First-principles data

Calculations on Fe2Hf3Si4 (C2/m, monoclinic) with HSEsol yield a calculated electronic band gap of 0.00 eV.

Calculations on PdNiSb (F-43m) with HSE06 yield a calculated electronic band gap of 0.00 eV.

With r2SCAN, we obtain for Ca3TaN3 (0 0 1) (Cmcm, orthorhombic) (thickness t = 5.1 Å) a calculated electronic band gap of 1.26 eV.

Calculations on TiIr2 (0 1 0) (Cmmm, orthorhombic) (thickness t = 11.8 Å) with vdW-DF yield a calculated electronic band gap of 0.00 eV.

With r2SCAN+rVV10, we obtain for InAl2NAs2 (P3m1, trigonal) a calculated electronic band gap of 0.00 eV.

Calculations on PbTe2 (0 0 1) (Pa-3, cubic) (thickness t = 15.3 Å) with r2SCAN yield a calculated electronic band gap of 0.75 eV.

With LDA, we obtain for the (11-20) surface of NiSnBi (R-3m) (4.2 Å film) a calculated electronic band gap of 0.00 eV.

With HSE03+SOC, we obtain for IrIn2 (I4/mcm, tetragonal) a calculated electronic band gap of 0.00 eV.

Calculations on CuCoS2 (P21/m, monoclinic) with MS2 yield a calculated electronic band gap of 0.83 eV.

With PBEsol, we obtain for mitrofanovite Pt3Te4 (11-20) (thickness t = 10.0 Å) a calculated electronic band gap of 0.00 eV. In the lab, bulk Pt3Te4 (trigonal layered mitrofanovite, R-3m) shows a band gap of 0 eV (metallic, no gap).

Calculations on the (100) surface of BaAgSF (P4/nmm) (12.6 Å film) with HISS yield a calculated electronic band gap of 2.77 eV.

Calculations on AgTlO2 (11-20) (R-3m, rhombohedral) (thickness t = 5.1 Å) with PBEsol yield a calculated electronic band gap of 0.35 eV.

With HSE06, we obtain for barytocalcite BaCaC2O6 (0 1 0) (thickness t = 7.8 Å) a calculated electronic band gap of 5.43 eV.

With PBEsol, we obtain for Cs2Hg2Br2ICl3 (Pm, monoclinic) a calculated electronic band gap of 2.12 eV.

With HSE06, we obtain for IrPd (Fddd, orthorhombic) a calculated electronic band gap of 0.00 eV.

Calculations on SrMg2Ag (0 0 1) (Cmcm, orthorhombic) (thickness t = 12.6 Å) with HSE06 yield a calculated electronic band gap of 0.00 eV.

Calculations on YAg8 (1 0 0) (I4/mmm, tetragonal) (thickness t = 8.8 Å) with rev-vdW-DF2 yield a calculated electronic band gap of 0.00 eV.

Calculations on NaAcPb2S4 (1 0 0) (I4/mmm, tetragonal) (thickness t = 11.8 Å) with HSEsol yield a calculated electronic band gap of 2.23 eV.

Calculations on NaFeP (1 0 1) (P4/nmm, tetragonal) (thickness t = 16.4 Å) with PBEsol+DMFT yield a calculated electronic band gap of 0.00 eV.

Calculations on the (11-20) surface of PtPdAgB (R3m) (7.7 Å film) with HSE06 yield a calculated electronic band gap of 0.00 eV.

Calculations on CsBrF6 (R-3m, rhombohedral) with HSE06 yield a calculated electronic band gap of 5.00 eV.

Calculations on K2OsO2Cl4 (1 0 1) (I4/mmm, tetragonal) (thickness t = 21.7 Å) with HSE06 (remark: doubtful: the cells may differ in a second way, such as a distortion that only some of them made, so their differences needn't come from the stated change) yield a calculated electronic band gap of 3.35 eV.

Calculations on Y2Pt6Si (0001) (R-3m, rhombohedral) (thickness t = 17.3 Å) with mBEEF yield a calculated electronic band gap of 0.00 eV.

Calculations on NiCu3 (1 0 0) (I4/mmm, tetragonal) (thickness t = 3.6 Å) with HSE06 yield a calculated electronic band gap of 0.00 eV. Measurements on bulk Cu0.75Ni0.25 (alloy, Fm-3m) find a band gap of 0 eV (metallic, no gap).

Calculations on Rh2Pt5 (C2/m, monoclinic) with vdW-DF3-opt2 yield a calculated electronic band gap of 0.00 eV.

With rSCAN, we obtain for AlP (0 0 1) (P42/mnm, tetragonal) (thickness t = 3.9 Å) a calculated electronic band gap of 2.66 eV. In experiments on bulk AlP (zincblende, F-43m), the band gap is 2.52 eV (300 K, indirect).

Calculations on Ta2Co (1 0 0) (I4/mcm, tetragonal) (thickness t = 9.1 Å) with HSE06 yield a calculated electronic band gap of 0.00 eV. Experimentally, bulk Ta2Co (C16, I4/mcm) has a band gap of 0 eV (a metal, no gap).

Calculations on CaMgAuAl (C2/m, monoclinic) with HSE12s yield a calculated electronic band gap of 0.00 eV.

Calculations on the (100) surface of SrPdP (I41md) (10.5 Å film) with PBEsol yield a calculated electronic band gap of 0.00 eV.

With HSE06, we obtain for Mg2IrAl3 (10-10) (P63/mmc, hexagonal) (thickness t = 13.6 Å) a calculated electronic band gap of 0.00 eV.

Calculations on Y2SnC (10-10) (P63/mmc, hexagonal) (thickness t = 12.4 Å) with HSE06 yield a calculated electronic band gap of 0.00 eV.

Calculations on an ultrathin sheet of MoReSe4 (Pmmn, orthorhombic) (1L) with HSE06+D3(BJ) yield a calculated electronic band gap of 0.00 eV.